Simulation summary

compound; space group; functional; volume per atom [A^3/atom]; experimental value
orthorhombic lanthanum scandium oxide; Pnma, orthorhombic; SCAN+rVV10; 13.2; volume 13.31 Å³/atom (diffraction)
ZnTl2SnSb4; I-42m, tetragonal; DFT (LDA); 32.8; -
MgPd2Cd; Fm-3m; DFT-PBEsol; 16.1; -
Hf4Al2SiGe3; Cm; PET-OMAD-S (machine-learned potential); 17.2; -